Calculated properties

GGA-PBEsol predicts that Na2SrV4O12 (P4/nbm) has an atomic volume of 14.6 Å3/atom. In the lab, it shows a volume of 14.77 Å³/atom (diffraction). PBE+D3(BJ) predicts that MoSTe (P3m1) (-0.5% biaxial strain in the (0001) plane) has an atomic volume of 20.3 Å3/atom. PET-OMAD-S+D3(BJ) (machine-learned potential) predicts that CLYC (caesium lithium yttrium chloride) has an atomic volume of 26.3 Å3/atom. When it is measured, the volume is 28.82 Å³/atom (diffraction). GGA-PBEsol predicts that Pb₂TiSnO₆ (P4mm) (-0.5% axial strain in the [001] direction) has an atomic volume of 13.0 Å3/atom. r2SCAN meta-GGA predicts that γ-lanthanum metal (pressurized to 1 GPa) has an atomic volume of 37.2 Å3/atom. When La (Fm-3m) at ambient pressure is measured, the volume is 37.13 Å³/atom (diffraction). GGA-PBE gives C15 Laves phase TaV₂ an atomic volume of 15.1 Å3/atom. Experiment gives it a volume of 15.29 Å³/atom (diffraction). r2SCAN meta-GGA gives tetragonal SiS2 (I-42d) (-0.8% biaxial strain in the (001) plane) an atomic volume of 22.2 Å3/atom. As measured, unstrained SiS2 (I-42d) has a volume of 21.34 Å³/atom (diffraction). MACE-MPA-0 (machine-learned potential) gives Mo₂Co₃Pd₃ (Pmmm) an atomic volume of 13.5 Å3/atom. MACE-MPA-0 (machine-learned potential) predicts that Ta₂AuPd (Pmmm) has an atomic volume of 16.9 Å3/atom. GGA-PBE predicts that Sr2HfSnO6 (C2/m) (at 1.5 GPa) has an atomic volume of 13.7 Å3/atom. GGA-PBE gives Ag3In (P-6m2) an atomic volume of 19.5 Å3/atom. In the lab, Ag3In (Pm-3m) shows a volume of 17.79 Å³/atom (diffraction). DFT-LDA gives Nb₂Cr₂CN (P4mm) (biaxial ε_∥ = -0.75%, (001) plane) an atomic volume of 10.8 Å3/atom. MACE-MPA-0+D3(BJ) (machine-learned potential) gives KLaSn₂O₆ (Fm-3m) an atomic volume of 13.4 Å3/atom. GGA-PBE gives cubic perovskite caesium lead bromide (+0.8% axial strain in the [111] direction) an atomic volume of 43.4 Å3/atom. Experimentally, unstrained CsPbBr3 (Pm-3m) has a volume of 40.45 Å³/atom (diffraction). MACE-MPA-0 (machine-learned potential) gives FeIr₆Pd (P4/mmm) an atomic volume of 14.3 Å3/atom. TPSS predicts that marcasite-type ruthenium diantimonide has an atomic volume of 21.4 Å3/atom. Measurements on it find a volume of 21.05 Å³/atom (diffraction). GGA-PBEsol gives strontium dioxide (Cmcm) an atomic volume of 17.1 Å3/atom. When SrO2 (I4/mmm) is measured, the volume is 13.76 Å³/atom (diffraction). GGA-PBEsol predicts that LuScSi₂S₇ (C2) (pressurized to 8 GPa) has an atomic volume of 19.4 Å3/atom. PET-OMat-S (machine-learned potential) gives HfSi₃C₂Ge₂ (P3m1) (pressurized to 6 GPa) an atomic volume of 14.5 Å3/atom. r2SCAN meta-GGA predicts that WC-type tungsten mononitride has an atomic volume of 10.2 Å3/atom. Experiment gives it a volume of 10.23 Å³/atom (diffraction). BLYP gives ordered Cd₀.₅Zn₀.₅S (P-4m2) an atomic volume of 24.5 Å3/atom. GGA-PBEsol gives La₂AuAs₃Si₃ (Amm2) (pressurized to 1 GPa) an atomic volume of 21.2 Å3/atom. GFN1-xTB (tight binding) predicts that 2H-Si₀.₅Ge₀.₅ (biaxial ε_∥ = +2.4%, (0001) plane) has an atomic volume of 24.0 Å3/atom. GGA-PBEsol predicts that AgTaO3 (Pm-3m) (-1% biaxial strain in the (001) plane) has an atomic volume of 12.2 Å3/atom. When unstrained AgTaO3 (R3c) is measured, the volume is 12.10 Å³/atom (diffraction).